LDA run on Li2TiTeO6 in R3, rhombohedral (remark: doubtful: it includes the strain energy of another functional's geometry) finished: formation enthalpy = -2.35 eV atom⁻¹
MACE-MPA-0 (machine-learned potential) run on AgB4Ge in Pmmm, orthorhombic finished: formation enthalpy = 0.54 eV atom⁻¹
PBE run on ZrNb4C2N3 in R3m, rhombohedral finished: formation enthalpy = -0.98 eV atom⁻¹
SevenNet-0 (machine-learned potential) run on KSbCuO3 in Imm2, orthorhombic finished: formation enthalpy = -0.91 eV atom⁻¹
PBE run on PbGe2Te3 in P-3m1 finished: formation enthalpy = -0.17 eV atom⁻¹
PET-OMAD-S (machine-learned potential) run on In3GaSe4 in I-42m, tetragonal finished: formation enthalpy = -0.44 eV atom⁻¹
PBE+SOC run on PbGe2 in P3m1 (remark: doubtful: it includes the strain energy of another functional's geometry) finished: formation enthalpy = 0.23 eV atom⁻¹
LDA run on Lu2CoAl8 in P4/mmm, tetragonal (remark: doubtful: it includes the strain energy of another functional's geometry) finished: formation enthalpy = -0.49 eV atom⁻¹
PBEsol run on ZnMnNiO4 in Imma (remark: doubtful: it includes the strain energy of another functional's geometry) finished: formation enthalpy = -1.50 eV atom⁻¹
rev-vdW-DF2 run on Cu2ZnSnS4 in I-42m, tetragonal finished: formation enthalpy = -0.56 eV atom⁻¹ [experiment: Cu2ZnSnS4 (I-4): formation enthalpy -467.6 kJ/mol, or -0.6058 eV/atom]
LDA run on HfNb2TiC4 in R3m, rhombohedral (remark: doubtful: it includes the strain energy of another functional's geometry) finished: formation enthalpy = -0.84 eV atom⁻¹
LAK run on Sn2BiTaO6 in Pmm2, orthorhombic (remark: doubtful: it includes the strain energy of another functional's geometry) finished: formation enthalpy = -1.87 eV atom⁻¹
PBE+D3(BJ) run on Ge9Si in R3m (remark: doubtful: it includes the strain energy of another functional's geometry) finished: formation enthalpy = 0.02 eV atom⁻¹
r2SCAN run on SnCl4 in P2/c, monoclinic (remark: doubtful: it includes the strain energy of another functional's geometry) finished: formation enthalpy = -1.08 eV atom⁻¹
PBE run on TaWCrC in P-3m1 (remark: doubtful: it includes the strain energy of another functional's geometry) finished: formation enthalpy = 0.07 eV atom⁻¹
PBEsol run on LiAuCu in Imma, orthorhombic (remark: doubtful: it includes the strain energy of another functional's geometry) finished: formation enthalpy = -0.23 eV atom⁻¹
PBE+D4 run on CuAu-I-type Ga2AsSb finished: formation enthalpy = -0.17 eV atom⁻¹
LDA run on TaZrC2 in P4/mmm, tetragonal finished: formation enthalpy = -0.86 eV atom⁻¹
PET-MAD-S 1.6 (machine-learned potential) run on In2GaP3 in P3m1, trigonal finished: formation enthalpy = -0.39 eV atom⁻¹
r2SCAN run on TiAl in Cmcm, orthorhombic finished: formation enthalpy = -0.40 eV atom⁻¹ [experiment: TiAl (P4/mmm): formation enthalpy -72.4 kJ/mol (from fcc Al and alpha-Ti)]
MACE-MPA-0 (machine-learned potential) run on NiSe in F-43m finished: formation enthalpy = -0.22 eV atom⁻¹ [experiment: NiSe (phase not stated): formation enthalpy -74.893 kJ/mol]
MACE-MPA-0 (machine-learned potential) run on AgCuSnBi in P3m1, trigonal finished: formation enthalpy = 0.05 eV atom⁻¹
PET-OMat-S (machine-learned potential) run on NiCo3Si8 in Cmmm, orthorhombic finished: formation enthalpy = -0.44 eV atom⁻¹
SevenNet-0 (machine-learned potential) run on β-Ge3N4 in P63/m, started as P63/m finished: formation enthalpy = -0.12 eV atom⁻¹ [experiment: Ge3N4 (phase not stated): formation enthalpy -15.7 kcal/mol (298 K)]
PET-MAD-S 1.6 (machine-learned potential) run on Ga2SbCl in P-6m2, hexagonal (remark: doubtful: it includes the strain energy of another functional's geometry) finished: formation enthalpy = -0.22 eV atom⁻¹
PBE run on W3MoO12 in P4, tetragonal (remark: doubtful: it includes the strain energy of another functional's geometry) finished: formation enthalpy = -2.11 eV atom⁻¹
rev-vdW-DF2 run on GaCN2 in P63/mmc (remark: doubtful: it includes the strain energy of another functional's geometry) finished: formation enthalpy = 0.10 eV atom⁻¹
LDA run on alpha-Ti3C2Si (remark: doubtful: it includes the strain energy of another functional's geometry) finished: formation enthalpy = -0.92 eV atom⁻¹
PBE run on PbCaZrHfO6 in F-43m, cubic finished: formation enthalpy = -2.80 eV atom⁻¹
PET-OMAD-S (machine-learned potential) run on Sn4Ge7Si in P3m1, trigonal finished: formation enthalpy = 0.06 eV atom⁻¹
PBEsol run on Be3MnAu3Hg in R3, rhombohedral finished: formation enthalpy = 0.03 eV atom⁻¹
PBEsol run on RuCoB2 in P21/m, monoclinic finished: formation enthalpy = -0.31 eV atom⁻¹